Computed values

We ran DFT (r2SCAN) on cubic LaCu$_{3}$V$_{4}$O$_{12}$ (space group Im$\bar{3}$) and found that its largest atomic moment is 0.87 μB, its magnetisation is 0.12 T and its size of the spin polarisation at Fermi level is 100 %. When tetragonal LaMg$_{2}$Si$_{2}$ (space group P4/mmm) is calculated with DFT (r2SCAN), the mean energy of a set of vacancies is 1.49 eV. We ran DFT (r2SCAN) on tetragonal KLiAgSbS$_{4}$ (space group P$\bar{4}$2$_{1}$m) and found that its density is 3.39 g/cm³, its energy above competing phases is -1 meV/atom and its cohesive energy is 3.22 eV/atom. When tetragonal NiTi$_{4}$O$_{10}$ (space group I4$_{1}$/a) is calculated with DFT (r2SCAN), the volume is 11.1 Å³ per atom. We ran DFT (r2SCAN) on tetragonal LiNi$_{15}$Th$_{16}$N$_{32}$ (space group I4/m) and found that its volume is 12.8 Å³ per atom. When rhombohedral Sb$_{32}$O$_{45}$ (space group R3m) is calculated with r2SCAN+rVV10, the density is 5.60 g/cm³, the energy above competing phases is 27 meV/atom and the cohesive energy is 4.18 eV/atom. We ran DFT (r2SCAN) on trigonal Co$_{18}$Au$_{20}$Ge$_{3}$ (space group P3) and found that its formation energy is 0.05 eV per atom. When tetragonal Ni$_{2}$FeTl (space group P4/nmm) is calculated with a learned potential, on slabs that it relaxed and DFT didn't, the mean surface energy of the equilibrium shape, from slabs that a learned potential relaxed and DFT didn't is 1.13 J/m², the share of the equilibrium shape on its main form of face, from slabs that a learned potential relaxed and DFT didn't is 46 %, the flatness of the equilibrium shape, from slabs that a learned potential relaxed and DFT didn't is 2.28, the elongation of the equilibrium shape, from slabs that a learned potential relaxed and DFT didn't is 1 and the sphericity of the equilibrium shape, from slabs that a learned potential relaxed and DFT didn't is 0.85. We ran r2SCAN+U on orthorhombic NiTi$_{11}$O$_{24}$ (space group Pmmm) and found that its shear modulus is 118 GPa and its Young's modulus is 302 GPa. We ran hybrid DFT (HSE06) on hexagonal indium monotelluride (InTe) (space group P6$_{3}$/mmc) and found that its computed band gap is 0.92 eV. Experiment gives InTe (P63/mmc) a band gap of 2.1 eV (film, 1 layer, scanning tunnelling spectroscopy). We ran r2SCAN+rVV10 on hexagonal CsLi$_{2}$Zn$_{10}$Al$_{3}$ (space group P$\bar{6}$2m) and found that its volume is 18.1 Å³ per atom. We ran hybrid DFT (HSE06) on trigonal Li$_{2}$MgO$_{2}$ (space group P$\bar{3}$m1) and found that its computed band gap is 6.81 eV.